According to r2SCAN, O12Y4Zr3 (space group C2/m, #12) has a magnetic moment of 0.0 μB/atom. At the r²SCAN+rVV10 level, TlCuHfTe3 (space group P21/m) shows a magnetic moment of 0.0 μB/atom. At the HSE06 level, Li5Nb5O18W (space group P1, #1) shows an average volume per atom of 12 Å³ per atom. At the r2SCAN level, the (111) surface of pyrite-type PbO2 (space group Pa-3) shows a specific surface energy of 0.9 J/m^2. According to r²SCAN with independent particles and HSE06's gap, where absorption reaches 1 per μm, CdI2-type SiS2 (space group P-3m1) (gap: HSE06, wavelength: 589, thickness: 500) (remark: by direct transitions alone, 0.96 eV above the indirect gap) has an E(α = 1 μm⁻¹) of 3.19 eV. According to r²SCAN+U, Nb3O8V3 (space group P2_1/m, #11) has a magnetic moment of 0.0 μB/atom. At the r2SCAN level, BiCuO2 (space group P2_1/m, #11) shows a calculated direct band gap of 1.38 eV. Experiment gives Ge2Ta (P6222) a volume of 15.79 Å³/atom (diffraction). At the r2SCAN level, C40 Ge2Ta shows an average volume per atom of 16 Å³ per atom. At the r²SCAN+rVV10 level, Mg3Sn6As8 (space group P4332) shows an average volume per atom of 28 Å³ per atom. At the Boltzmann equation in r²SCAN, with B's mass set to 27 level, beta-B2O3 (space group Cmc21) (temperature: 300, mass of: B, mass: 27.0) shows a directionally averaged κL at 300 K from the r2SCAN phonon BTE with one element's mass altered of 80.42 W m⁻¹ K⁻¹, a lattice thermal conductivity along the most conductive direction at 300 K (BTE, r2SCAN, atomic mass of one element changed) of 88.76 W m⁻¹ K⁻¹, a κ_lat along the lowest-conductivity axis (T = 300 K, BTE, r²SCAN, mass of one atomic species changed) of 72.18 W m⁻¹ K⁻¹, a lattice thermal conductivity anisotropy κ_max/κ_min at 300 K with one element's mass changed (BTE, r2SCAN) of 1.23, a direction-averaged κL at 300 K without isotope scattering (r2SCAN phonon BTE, modified atomic mass for one element) of 84.28 W m⁻¹ K⁻¹ and a mean phonon Γ/ω at 300 K (r2SCAN BTE, atomic mass of one species altered) of 0.62 %. At the r2SCAN level, ordered Ge0.75Si0.25O2 (space group Immm, #71) shows an E_form of -2.1 eV atom⁻¹. At the r²SCAN+rVV10, from the Fermi surface level, BaPtBi (space group P-6m2) shows an average Drude plasma frequency of 3.97 eV.